DFT results

We ran r2SCAN0 on rhombohedral Pt₆Ca₈BNF₄₈ in #148 (NM calculation) and found that its energy of formation is -2.52 eV per atom.
We ran HSE06+D3 on orthorhombic ZrAg₂Cs₂Te₄ in #21 and found that its volume is 34.3 Å³ per atom. As measured, it has a volume of 35.74 Å³/atom (diffraction).
We ran r²SCAN on orthorhombic Ga₂Zr in #65 and found that its bulk modulus is 109 GPa.
When the (001) surface of orthorhombic Al₄Y₃ in #71 is calculated with r²SCAN, the work function is 2.49 eV.
We ran r2SCAN+rVV10 on Ba2CdS3 in Pnma and found that its net moment is 0.00 μB per atom.
When interstitial Al in Bi7Ta3O18 in P1 is calculated with the study of a defect (r2SCAN, against HSE06's band edges, with one trapped carrier's self-interaction removed), the defect's formation energy in mid-gap, under the growth that favours it is 1.03 eV and the interstitial's formation energy in mid-gap, from its element is -4.09 eV.
When tetragonal BiPd₂Ca₅ in #140 is calculated with r²SCAN, the density is 4.52 g/cm³, the energy above competing phases is 18 meV/atom, the cohesive energy is 3.34 eV/atom and the states at Fermi level is 0.52 per eV per atom.
We ran HSE06 on orthorhombic PbBaOTe in #62 and found that its calculated band gap is 1.99 eV.